{"formula": "α-BiFeO3", "case": "Ni_{Fe}, 1 in 6", "xc": "B3LYP", "calculated maximum bandgap in the neighbourhood of the Fermi energy [eV]": 2.112, "calculated HOMO-LUMO gap [eV]": 0.000, "total spin moment per cell [μB]": 2, "highest spin moment of any atom [μB]": 4.032}
{"formula": "PbO", "sg": "P4/nmm", "case": "Ta substituting for Pb, 5% Ta", "xc": "DFT-HSE06", "calculated maximum bandgap in the neighbourhood of the Fermi energy [eV]": 1.406, "calculated HOMO-LUMO gap [eV]": 0.000, "measured": "undoped PbO (tetragonal, P4/nmm): band gap = 1.9 eV (indirect)"}
{"formula": "A-type La2O3", "case": "neutral Li_{i}, 30-atom cell", "xc": "DFT-HSE06", "calculated maximum bandgap in the neighbourhood of the Fermi energy [eV]": 4.070, "calculated HOMO-LUMO gap [eV]": 0.424, "total spin moment per cell [μB]": 1, "highest spin moment of any atom [μB]": 0.102, "measured": "undoped La2O3 (hexagonal, P-3m1): band gap = 5.8 eV"}
{"formula": "Na4TiO4", "sg": "#2", "case": "neutral Va_{Na} (site 1 of 4), 36-atom cell", "xc": "DD-RSH-CAM", "calculated maximum bandgap in the neighbourhood of the Fermi energy [eV]": 3.639, "calculated HOMO-LUMO gap [eV]": 3.346, "total spin moment per cell [μB]": 1, "highest spin moment of any atom [μB]": 0.778}
{"formula": "InSiTe3", "sg": "#162", "case": "Ru_{Te}, 5.56% Ru", "xc": "DFT-HSE06", "calculated maximum bandgap in the neighbourhood of the Fermi energy [eV]": 0.354, "calculated HOMO-LUMO gap [eV]": 0.000}
{"formula": "Cd6SSe3Te2", "sg": "#6", "xc": "DFT-HSE06", "calculated maximum bandgap in the neighbourhood of the Fermi energy [eV]": 0.944, "calculated HOMO-LUMO gap [eV]": 0.944}
{"formula": "In2SnS", "sg": "#122", "xc": "HISS", "calculated maximum bandgap in the neighbourhood of the Fermi energy [eV]": 0.442, "calculated HOMO-LUMO gap [eV]": 0.442}
{"formula": "PbCdZn2Se4", "sg": "#82", "case": "Li_{Pb}, 1 in 4", "xc": "DFT-HSE06", "calculated maximum bandgap in the neighbourhood of the Fermi energy [eV]": 1.479, "calculated HOMO-LUMO gap [eV]": 0.000}
{"formula": "Cd3S2Te", "sg": "P63mc", "xc": "HISS", "calculated maximum bandgap in the neighbourhood of the Fermi energy [eV]": 1.151, "calculated HOMO-LUMO gap [eV]": 1.151}
{"formula": "YSc2AlN4", "sg": "#65", "case": "Se_{N} (next to 1 Al, 4 Sc and 1 Y), 1 in 16", "xc": "r2SCAN+SOC", "calculated maximum bandgap in the neighbourhood of the Fermi energy [eV]": 0.639, "calculated HOMO-LUMO gap [eV]": 0.000}
{"formula": "Rb2KTlBr4", "sg": "#10", "case": "Te_{Br} (next to 2 K, 3 Rb and 1 Tl), 1 in 16", "xc": "DFT (LDA)", "calculated maximum bandgap in the neighbourhood of the Fermi energy [eV]": 2.424, "calculated HOMO-LUMO gap [eV]": 0.101}
{"formula": "LaVO4", "sg": "I41/a", "case": "Cl substituting for O, 3.12% Cl", "xc": "DFT-r2SCAN", "remark": "doubtful", "calculated maximum bandgap in the neighbourhood of the Fermi energy [eV]": 2.107, "measured": "undoped LaVO4 (monoclinic monazite, P21/c): band gap = 3.4 eV (powder, 300 K, diffuse reflectance)"}
{"formula": "InNbO4", "sg": "P2/c", "case": "Al substituting for In, 12.5% Al", "xc": "DFT-HSE06", "calculated maximum bandgap in the neighbourhood of the Fermi energy [eV]": 4.858, "calculated HOMO-LUMO gap [eV]": 4.858}
{"formula": "Zn4S3Se", "sg": "Pmc21", "xc": "vdW-DF2", "calculated maximum bandgap in the neighbourhood of the Fermi energy [eV]": 1.637, "calculated HOMO-LUMO gap [eV]": 1.637}
{"formula": "Fr2NaRhF6", "sg": "Fm-3m", "xc": "r2SCAN+D3(BJ)", "calculated maximum bandgap in the neighbourhood of the Fermi energy [eV]": 2.514, "calculated HOMO-LUMO gap [eV]": 2.514}
{"formula": "RbBe4As3", "sg": "P4/mmm", "xc": "RS-DDH", "calculated maximum bandgap in the neighbourhood of the Fermi energy [eV]": 1.190, "calculated HOMO-LUMO gap [eV]": 1.190}